First-principles data

When WReO6 (#123) is calculated with LDA, the lattice parameter a is 5.332 Å and the c lattice constant is 3.769 Å.
We ran PBE on Mg2CdZnO4 (#160) and found that its E_form is -1.88 eV per atom.
We ran r2SCAN on the (100) facet of gallium(III) antimonide (#119) (11.1 Å thin film) and found that its average DOS within approximately ±0.2 eV of the Fermi level is 0.319 states/eV per atom.
When the (111) facet of cuprite dicopper oxide (10.0 Å thin film) is calculated with PBEsol, the VBM depth below vacuum is 4.92 eV. Experimentally, the (111) surface of Cu2O (Pn-3m) has an ionisation energy of 5.54 eV (cuprite, simple cubic, (111) face, 300 K, photoemission with 6 eV laser light).
We ran AM05 on MoFeGa2Ge2 (#115) and found that its average DOS within approximately ±0.4 eV of the Fermi level is 0.662 states/eV per atom, its electron spin polarization in an energy window around EF is -30.77 % and its largest atomic spin magnetic moment is 1.730 μB.
When indium(II) selenide (#140) is calculated with PET-OMat-S (machine-learned potential), the average volume per atom is 28.9 A^3/atom.
We ran r2SCAN+rVV10 on WMo3Se2Te6 (#6) and found that its lattice parameter a is 6.033 Å, its unit-cell edge length b is 3.483 Å, its c lattice constant is 14.03 Å and its conventional-cell β is 90.03 °.
When a neutral O vacancy (site 6 of 8) in Hf2TiVO8 (Pm) (24-atom cell, from the pure elements) is calculated with r2SCAN (remark: doubtful: it includes the strain energy of another functional's geometry), the formation enthalpy is 6.41 eV.
When tetragonal strontium disilicide is calculated with PBEsol, the average volume per atom is 22.2 A^3/atom. Experimentally, it has a volume of 22.63 Å³/atom (diffraction).
We ran PET-OMat-S (machine-learned potential) on a neutral V_S center (next to 3 Ta) in TaWS4 (#187) (24-atom supercell, referenced to the pure elements) (remark: doubtful: it includes the strain energy of another functional's geometry) and found that its formation enthalpy is 2.65 eV.
We ran HSE06@PBE on In6TeSe2S3 (#8) and found that its calculated VBM–CBM gap is 0.99 eV.
We ran HSEsol on Al2CS (R3m) and found that its calculated VBM–CBM gap is 1.59 eV.